At the rev-vdW-DF2 level, TlAl₂CSb (No. 99) shows a density of states within about 0.2 eV of the Fermi energy of 0.421 states/eV per atom.

According to MACE-MPA-0 (machine-learned potential), Mg₃CoF₈ (No. 65) (+2% biaxial strain in (100), no Poisson relaxation) has a strain energy of 6.741 meV per atom and an average of the two in-plane principal stresses (tension taken as positive) of 4.432 GPa.

According to LAK, Mg₃Zn₅O₈ (No. 6) has a calculated lowest direct bandgap of 2.299 eV.

According to PBE, MoRuSi (No. 216) has a shear modulus (VRH average) of 75.80 GPa, an isotropic Young's modulus in the Voigt–Reuss–Hill (VRH) scheme of 203.2 GPa, a stiffness matrix element C11 of 284.0 GPa, a stiffness matrix element C12 of 176.3 GPa, a stiffness matrix element C44 of 95.33 GPa and a Poisson's ratio (Hill) of 0.340.

According to EAM (force field), FeNi₉ (No. 187) has a bulk elastic modulus of 152 GPa.

At the r2SCAN+D3(BJ) level, InTe (No. 160) shows a calculated lowest direct bandgap of 0.563 eV. In the lab, InTe (tetragonal TlSe-type, I4/mcm) shows a band gap of 0.4 eV (77 K, scanning tunnelling spectroscopy).

According to PBE, MgGa₂GeN₄ (No. 82) (+1.5% biaxial strain parallel to (001)) has a V/N of 12 Å³ per atom.

At the PBE level, orthorhombic NaOH shows a V/N of 11 Å³ per atom. In the lab, NaOH (P21/m) shows a volume of 10.98 Å³/atom (diffraction).

At the r2SCAN level, WMoGe₂Si₂ (No. 8) (+2.4% biaxial strain parallel to (010)) shows a density of states within about 0.2 eV of the Fermi energy of 0.149 states/eV per atom, a strain energy of 22.15 meV per atom and an average of the two in-plane principal stresses (tension taken as positive) of 9.943 GPa.

According to HSE06@PBE, In₃GaSe₄ (No. 6) (uniaxial strain ε = -3.6% along [100]) has a calculated lowest direct bandgap of 1.178 eV.

According to SCAN, In₃GaSe₂S₂ (No. 156) has a calculated lowest direct bandgap of 0.654 eV.

According to rev-vdW-DF2, PbZnSe₂ (No. 160) has a directionally averaged hole effective mass (harmonic mean) of 0.465 m₀.

At the PBE level, 4H diamond (C) (No. 194) shows a directionally averaged hole effective mass (harmonic mean) of 0.480 m₀. In the lab, C (diamond, Fd-3m) shows a hole mass of 0.75 m_e (Hall effective mass).

At the PBEsol level, Li₂NaBi (No. 225) (at the lattice parameters of Li₂AgBi) shows a calculated lowest direct bandgap of 1.451 eV.

At the LDA level, GaAl₂As₃ (No. 156) shows a calculated E_g of 1.0 eV.

According to PET-MAD-S 1.6 (machine-learned potential), SiGeO₄ (No. 109) (uniaxial strain ε = +2% along [001]) has a strain energy of 5.371 meV per atom and a uniaxial stress (tension positive) of 9.882 GPa.

At the PBEsol level, LaYV₂O₆ (No. 123) (remark: doubtful: it includes the strain energy of another functional's geometry) shows a ΔH_f of -3.1 eV/atom.

At the MACE-MPA-0 (machine-learned potential) level, Fe4Pt5Ni7 (P-4m2) shows a stiffness matrix element C44 of 120.2 GPa.

At the PBE level, InGa₂P₂Sb (No. 44) (remark: doubtful) shows a density of states within about 0.2 eV of the Fermi energy of 0.019 states/eV per atom.

According to MACE-MPA-0 (machine-learned potential), Mg₅S₃Se₂ (No. 160) has a min. optical phonon freq. at Γ (imag. as negative) of 43.33 cm^-1.

According to PBE, Pb₂CuHgO₄ (No. 123) has a lattice parameter along the a axis of 3.860 angstrom, a lattice constant c of 9.257 angstrom, a mass density of 8.938 g/cm³ and an avg. NN distance r_NN of 2.130 angstrom.

According to PBE, InB₃N₄ (No. 215) (remark: without LO-TO splitting) has a maximum zone-center phonon frequency (no LO-TO splitting) of 981 cm^-1.

According to PBE, WSiC₂ (No. 156) has a density of states within about 0.2 eV of the Fermi energy of 0.389 states/eV per atom.

According to PBEsol, InGaAl2O6 (R3) (remark: without LO-TO splitting) has a maximum zone-center phonon frequency (no LO-TO splitting) of 684 cm^-1.

At the PBE level, ScPb2NbO6 (Pmm2) (-3% biaxial strain in the (010) plane) (remark: doubtful) shows a CBM effective mass of 0.77 m₀.

At the PBEsol level, beta′-TaRu shows a stiffness matrix element C13 of 217.6 GPa, a stiffness matrix element C33 of 367.5 GPa, a stiffness matrix element C44 of 69.16 GPa, a Poisson's ratio (Hill) of 0.369, an isotropic aggregate V_P of 4.994 km/s and a polycrystalline transverse sound velocity of 2.272 km/s.

At the PBE level, Ge2Si3 (R-3m) shows a V/N of 22 Å³ per atom.

According to mBJ, beta-quartz GeO2 (P6222) has a calculated lowest direct bandgap of 5.868 eV. As measured, GeO2 (rutile, P42/mnm) has a band gap of 4.68 eV.

According to PBE, TiRuO₄ (No. 65) (+3% biaxial strain parallel to (100)) has a V/N of 11 Å³ per atom.

According to LDA, TaP (P-6m2) (-1.2% biaxial strain in the (0001) plane) has a calculated E_g of 0.0 eV. As measured, unstrained TaP (I41md) has a band gap of 0 eV (metallic, no gap).

At the PBEsol level, Hf₂Si₃C₅ (No. 156) (+2% biaxial strain parallel to (112̄0)) shows a lattice parameter along the a axis of 3.297 angstrom, a lattice constant c of 13.80 angstrom, a mass density of 6.508 g/cm³, an avg. NN distance r_NN of 1.973 angstrom, a minimum first-shell coordination distance d_min of Si of 1.879 angstrom and a longest Si bond length in the first coordination shell of 2.009 angstrom.

At the PET-OMat-S (machine-learned potential) level, Fe₄SnSi₃ (No. 146) shows a min. optical phonon freq. at Γ (imag. as negative) of 141.8 cm^-1.